First-principles data

r2SCAN+rVV10 predicts that YPtSb in F-43m has a volume of 23.5 Å³ per atom. When it is measured, the volume is 23.05 Å³/atom (diffraction). DFT (r2SCAN) predicts that Ba3SrAs2 in P-3m1 has a volume of 51.8 Å³ per atom. r2SCAN+rVV10 gives Te2Se in C2 a volume of 31.3 Å³ per atom. DFT (r2SCAN) gives cubic Ca₃Co₄Ge₄ in I4̄3m a volume of 17.5 Å³ per atom. r2SCAN+rVV10 gives beta-Cu2HgI4 in I-42m a volume of 32.1 Å³ per atom. In the lab, it shows a volume of 32.45 Å³/atom (diffraction). hybrid DFT (HSE06) gives Cd2GeO4 in I4/mmm a volume of 11.4 Å³ per atom. As measured, Cd2GeO4 (Pnma) has a volume of 13.54 Å³/atom (diffraction). BEEF-vdW gives alpha-SrUO₄ a volume of 14.2 Å³ per atom. DFT (r2SCAN) gives orthorhombic ScPd₃Ag in Cmmm a volume of 16.0 Å³ per atom. r2SCAN+rVV10 gives cubic As₄O₆ in I4̄3m a volume of 19.1 Å³ per atom. In the lab, As4O6 (P21/c) shows a volume of 15.74 Å³/atom (diffraction). rev-vdW-DF2 gives orthorhombic HgTaS₂ in Pbcm a volume of 21.9 Å³ per atom. DFT (r2SCAN) predicts that scheelite-type YAsO4 in I41/a has a volume of 11.7 Å³ per atom. In experiments on YAsO4 (I41/amd), the volume is 12.40 Å³/atom (diffraction). optB86b-vdW predicts that orthorhombic Hg₂PdF₄ in Immm has a volume of 18.1 Å³ per atom. DFT (LDA) predicts that hexagonal Ca₃Mg₃PdAl₂ in P6̄2m has a volume of 23.1 Å³ per atom. hybrid DFT (HSE06) gives tetragonal LiSrN in P4₂/mmc a volume of 17.8 Å³ per atom. DFT (r2SCAN) predicts that hexagonal TaAlB₄ in P6/mmm has a volume of 8.8 Å³ per atom. r2SCAN+rVV10 gives orthorhombic BiCuS₂ in Pnma a volume of 21.6 Å³ per atom. In experiments on it, the volume is 21.85 Å³/atom (diffraction). DFT (r2SCAN) gives hexagonal Ca₃Ag₄Pb₂ in P6̄m2 a volume of 24.9 Å³ per atom. DFT (r2SCAN) predicts that tetragonal KIrPbH₆ in P4/nmm has a volume of 13.1 Å³ per atom. DFT (r2SCAN) gives Li3NbO4 in Cmcm a volume of 11.7 Å³ per atom. In experiments on Li3NbO4 (C2/m), the volume is 9.39 Å³/atom (20 K, diffraction). DFT (r2SCAN) gives hexagonal Ag₂TlSb in P6̄m2 a volume of 24.2 Å³ per atom. r2SCAN+rVV10 predicts that TlBr in P63/mmc has a volume of 36.0 Å³ per atom. In the lab, TlBr (Pm-3m) shows a volume of 31.52 Å³/atom (diffraction). r2SCAN+rVV10 gives orthorhombic GeSe in Cmcm a volume of 22.7 Å³ per atom. In the lab, GeSe (Pnma) shows a volume of 22.57 Å³/atom (diffraction). r2SCAN+rVV10 gives dolomite-type MgSn(BO₃)₂ a volume of 9.5 Å³ per atom. Experiment gives it a volume of 9.55 Å³/atom (diffraction). r2SCAN+rVV10 gives Sc2MoO6 in P-31m a volume of 11.2 Å³ per atom. DFT-PBE gives orthorhombic NbCrP in Pnma a volume of 13.6 Å³ per atom. DFT-PBE gives monoclinic Ce₂OsIr₂Pd in C2/m a volume of 18.6 Å³ per atom. DFT (r2SCAN) predicts that HBO2 in P21 has a volume of 6.9 Å³ per atom. As measured, HBO2 (P21/c) has a volume of 8.87 Å³/atom (diffraction). DFT (r2SCAN) predicts that rhombohedral Y₂PaNH₄ in R3m has a volume of 12.4 Å³ per atom. r2SCAN+rVV10 predicts that triclinic HgC₂O₂F₃ in P1̄ has a volume of 13.5 Å³ per atom. Experiment gives HgC2O2F3 (C2/c) a volume of 14.75 Å³/atom (diffraction). r2SCAN+rVV10 predicts that KZn2Bi2 in I4/mmm has a volume of 28.6 Å³ per atom. r2SCAN+rVV10 predicts that tetragonal Na₂LiGa₃Te₆ in I4/mcm has a volume of 27.7 Å³ per atom. r2SCAN+rVV10 gives CsInCl4 in Pnma a volume of 33.9 Å³ per atom.